Simulation summary

NbAs in I41md by HSEsol -> computed band gap 0.0 eV; vs measured: band gap = 0 eV (a metal, no gap)
BiAsTe3 in C2/m by r2SCAN+D4+SOC -> computed band gap 0.0 eV
MgCrF5 in C2/c, on the lattice of MnCrF5 by hybrid DFT (HSE06) -> computed band gap 4.7 eV
Nb3VAu2 in Pm by hybrid DFT (HSE06) -> computed band gap 0.0 eV
BeHg3S4 in P-43m by vdW-DF3-opt1 -> computed band gap 0.3 eV
zinc(II) chloride, 2D form, -0.75% biaxial strain in its plane by DFT-PBEsol -> computed band gap 4.6 eV
CoPdZrSi2 in F222 by PBEsol+DMFT -> computed band gap 0.0 eV
Ba4Au2SbP in P2/m, on the lattice of Ba4Au2AsP by PBE0-1/3 (remark: doubtful) -> computed band gap 1.5 eV
UPt2In in I4/mmm by PBEsol+SOC -> computed band gap 0.0 eV
Ag2Pd2SbAs in P4mm by HISS -> computed band gap 0.0 eV
CaRh3Si2 in P6/mmm by optB88-vdW -> computed band gap 0.0 eV
Mg2AgGaTe3Se in Cm, Cm order with 50% unlike pairs by CAM-B3LYP -> computed band gap 4.0 eV
Ta5Al6 in Cmmm by DFT-PBEsol -> computed band gap 0.0 eV
C32H34N2O2S2 in P-1, at 1.5 GPa by r2SCAN+rVV10 -> computed band gap 0.7 eV
Na3Sc3Ga2N6 in P-6 by hybrid DFT (HSE06) -> computed band gap 0.8 eV
Co3AgCu4 in Pmm2 by PBEsol+DMFT -> computed band gap 0.0 eV
LaFe4Al8 in I4/mmm, -0.75% biaxial strain in the (001) plane by DFT-PBEsol -> computed band gap 0.0 eV
Sb8Se5STe6 in Cm, +3% uniaxial strain along [100] by r2SCAN-L -> computed band gap 0.6 eV
C24H18N6 in P-1, at 0.5 GPa by HSE06+D3 -> computed band gap 0.6 eV
CaSn2S3 in P-3m1, at 1.5 GPa by PBEsol+D3(BJ) -> computed band gap 0.2 eV
V5MnOs4 in P4/mmm, on the lattice of V5MnFe4 by HISS -> computed band gap 0.0 eV
Ti2Fe in I4/mmm by WC -> computed band gap 0.0 eV
Ir2CoNiSi2 in P3m1 by optB88-vdW -> computed band gap 0.0 eV
V5Se2S2 in C2/m, +2.4% biaxial strain in the (001) plane by r2SCAN+D3(BJ) -> computed band gap 0.0 eV